{"formula": "Ti2VBN2", "sg": "Cmcm", "case": "spin-unpolarized", "xc": "DFT-PBE", "atomic volume [A^3/atom]": 9}
{"formula": "Ba2Mn2CoAs2O2", "sg": "I4/mmm", "xc": "DFT (r2SCAN)", "atomic volume [A^3/atom]": 20}
{"formula": "Cd2AsCl2", "sg": "P21/c", "xc": "DFT-PBE", "atomic volume [A^3/atom]": 27, "experiment": "volume 25.63 Å³/atom (diffraction)"}
{"formula": "PdGeF8", "sg": "C2", "xc": "DFT (r2SCAN)", "atomic volume [A^3/atom]": 12}